boron nitride (BN) [Fmm2], +2% uniaxial deformation along [010] by GW (G₀W₀@PBE) -> calculated band gap 5.08 eV [observed: unstrained BN (phase not stated): band gap = 6.0 eV (indirect)]
gamma''-iron mononitride, biaxially strained by +2.4% in the (001) plane by r2SCAN -> calculated band gap 0.00 eV
Al2InSb3 [I-4m2] by HSE06 -> calculated band gap 1.49 eV
scheelite lanthanum niobate, shear strain of +4.5% between the [110] and [001] directions by SCAN -> calculated band gap 4.51 eV [observed: unstrained LaNbO4 (monoclinic fergusonite, C2/c): band gap = 4.35 eV (powder, UV-vis diffuse reflectance)]